Computed values

NaLaTi2O6 (P4/mmm), +5.4% shear strain between [100] and [001] by DFT (PBE) -> mean nearest-neighbor separation 2.086 Å, shortest Ti–neighbor distance in the first coordination shell 1.895 Å, longest Ti–X distance (X = first-shell neighbor) 2.042 Å
TiPb2TaO6 (Fm-3m) by rSCAN -> density of states within about 0.2 eV of the Fermi energy 0.298 states/eV per atom
YSc2InN4 (#119), -3% strain along [110], no Poisson relaxation by DFT (PBEsol) -> calculated energy gap 0.5 eV
Fe3Pt2Ni3 (#99) by DFT (PBE) -> formation energy from the elements -0.1 eV atom⁻¹
dimagnesium plumbide (Mg2Pb) (#225), uniaxially strained by -1.5% along [001] by PW91 -> average volume per atom 28 Å³/atom; vs lab value: unstrained Mg2Pb (Fm-3m): volume = 26.62 Å³/atom (diffraction)
Ni3CuAl4 (#123) by DFT (PBEsol) -> lattice parameter a 4.063 Å, cell length c 5.812 Å, D_calc 6.016 g cm⁻³, mean nearest-neighbor separation 2.489 Å, shortest Cu–neighbor distance in the first coordination shell 2.516 Å, longest Cu–X distance (X = first-shell neighbor) 2.516 Å
InAl3N4 (#156), at a pressure of 2 GPa by DFT (PBEsol) (remark: without LO-TO splitting) -> top zone-centre optical mode 816 cm⁻¹
Heusler Co2MnGa by DFT-LDA -> average volume per atom 11 Å³/atom
Mg2PCl (R3m) by PBE+D3 -> minimum optical phonon frequency ω_min at the Γ point (imaginary modes negative) 76.28 cm⁻¹
Sr3HfTiO7 (#107), ε_biax = +1.2% in the (001) plane by DFT (PBEsol) -> average volume per atom 14 Å³/atom
α-manganous sulfide by HSEsol (remark: not the ground state) -> total magnetic moment per atom 2.5 μB per atom
copper aluminium ditelluride (CuAlTe2) (#122), uniaxially strained by +1.2% along [110] by DFT (PBEsol) -> average volume per atom 27 Å³/atom
In2Ga2Se3Te (P3m1), -1.5% biaxial strain in the (0001) plane by PBE+D3(BJ) -> strain component in the direction normal to (0001) 1.053 %
ZrMoS4 (#187), (0001)-plane biaxial strain: -2.4%, cell clamped out of plane by PBE+D3(BJ) -> calculated energy gap 0.0 eV
GaB3N2P2 (#25) by DFT-LDA -> calculated energy gap 0.5 eV
Ca2ZrSnO6 (#123), at a pressure of 8 GPa by r2SCAN meta-GGA -> calculated lowest direct bandgap 4.311 eV